Calculated properties

Within r2SCAN+U, V2ReBr8 [C2/m] is found to have a formation energy from the elements of -0.82 eV atom⁻¹.
HfSiCl [P4/nmm] was studied in r2SCAN+rVV10, where its mean atomic volume equals 18.6 Å^3/atom.
Bi3O4Cl [P4/mmm] was studied in r2SCAN+rVV10, where its shear modulus equals 37 GPa and its elastic modulus equals 96 GPa.
WFeCl6 [P1, No. 1] was studied in r2SCAN+U+rVV10, where its formation energy from the elements equals -1.10 eV atom⁻¹.
Within r2SCAN+U+rVV10, MoNaCs2Cl6 [R3, No. 146] is found to have a mean atomic volume of 28.8 Å^3/atom.
NpLiN2 [I4_1/amd, No. 141] was studied in r²SCAN, where its formation energy from the elements equals -1.27 eV atom⁻¹.
stannite SnHgCu2Te4 was studied in HSE06, where its computed band gap equals 0.36 eV.
CdInCl3 [Pm-3m] was studied in r2SCAN+rVV10, where its volumetric mass density equals 4.06 g/cm^3, its signed distance to the hull of all other phases (positive above) equals 62 meV atom⁻¹ and its atomization energy per atom equals 2.79 eV atom⁻¹.
Cr3BO6 [Pnma, No. 62] was studied in r2SCAN+U, where its mean atomic volume equals 9.2 Å^3/atom. As measured, Cr3BO6 (Pnma) has a volume of 9.14 Å³/atom (diffraction).
Ga2ZnZr2 [Fdd2, No. 43] was studied in r²SCAN, where its formation energy from the elements equals -0.59 eV atom⁻¹.
Within r²SCAN, BeNi2V [P4/mmm, No. 123] is found to have a formation energy from the elements of -0.34 eV atom⁻¹.
Within r2SCAN+rVV10, NiCs2Br6 [P6_3mc, No. 186] (no spin) is found to have a mean atomic volume of 31.5 Å^3/atom.
Within HSE06, V3O7 [Cm] is found to have a computed band gap of 1.45 eV.
Within r2SCAN+rVV10, CoAgCl2 [P-3m1, No. 164] is found to have a computed band gap of 0.37 eV.
Within r²SCAN, Y2MnCrO6 [P21/c] is found to have a volumetric mass density of 5.73 g/cm^3, a signed distance to the hull of all other phases (positive above) of 24 meV atom⁻¹ and an atomization energy per atom of 6.30 eV atom⁻¹.
Within r2SCAN+rVV10, Cu2WO4 [C2/c] is found to have a mean atomic volume of 12.3 Å^3/atom. Measurements on Cu2WO4 (P1) find a volume of 12.58 Å³/atom (diffraction).
RbBF4 [P4/n] was studied in r²SCAN, where its net magnetization equals 0.00 μ_B/atom.
Within r2SCAN+D4, BiAg5Se4 [P2/c, No. 13] is found to have a net magnetization of 0.00 μ_B/atom.
vacancy-ordered double perovskite PdRb2Cl6 [Fm-3m, No. 225] was studied in an optimally tuned hybrid with spin-orbit coupling, where its computed band gap equals 3.86 eV.
PbSr2O4 [Pbam, No. 55] was studied in r²SCAN, where its volumetric mass density equals 6.75 g/cm^3, its signed distance to the hull of all other phases (positive above) equals -41 meV atom⁻¹ and its atomization energy per atom equals 4.81 eV atom⁻¹.
PI4Cl3 [P-1] was studied in r2SCAN+D4, where its formation energy from the elements equals -0.39 eV atom⁻¹.
Within r²SCAN, GaFe3O6 [Pna2_1, No. 33] is found to have a mean atomic volume of 10.5 Å^3/atom.
NiCuO2 [P3_121, No. 152] was studied in r²SCAN (remark: the magnetic order is undecided), where its maximum atomic magnetic moment μ_max equals 1.53 μ_B and its magnetization equals 0.00 T.
Within r2SCAN+rVV10, ferroelectric NaNO2 is found to have a net magnetization of 0.00 μ_B/atom.
Within r²SCAN, InCo3C [Pm-3m, No. 221] is found to have a net magnetization of 0.60 μ_B/atom.
Within r²SCAN, Cu2Co3La [P6/mmm, No. 191] is found to have a maximum atomic magnetic moment μ_max of 1.72 μ_B, a magnetization of 0.00 T, an abs((N_↑ − N_↓)/(N_↑ + N_↓)) at E_F of 0.0 % and an energetic preference for ferromagnetism over the lowest-lying alternative ordering of -43.1 meV per magnetic atom.
PtNa2H4 [I4/mmm, No. 139] was studied in HSE06 with spin-orbit coupling, where its computed band gap equals 2.96 eV.
ZnNa2S2 [Ibam, No. 72] was studied in HSE06, where its net magnetization equals 0.00 μ_B/atom.
OsMgLi4O6 [C2, No. 5] was studied in r²SCAN, where its volumetric mass density equals 5.26 g/cm^3, its signed distance to the hull of all other phases (positive above) equals 4 meV atom⁻¹ and its atomization energy per atom equals 4.79 eV atom⁻¹.
Within r2SCAN+rVV10, Ru2Nb4C [P4/mmm, No. 123] is found to have a net magnetization of 0.00 μ_B/atom.
AuRb [P6_3/mmc, No. 194] was studied in PBE, where its mean atomic volume equals 56.0 Å^3/atom. Measurements on AuRb (Pm-3m) find a volume of 34.64 Å³/atom (diffraction).
Y2Ca2S5 [Cmc2_1, No. 36] was studied in r2SCAN+rVV10, where its mean atomic volume equals 23.7 Å^3/atom.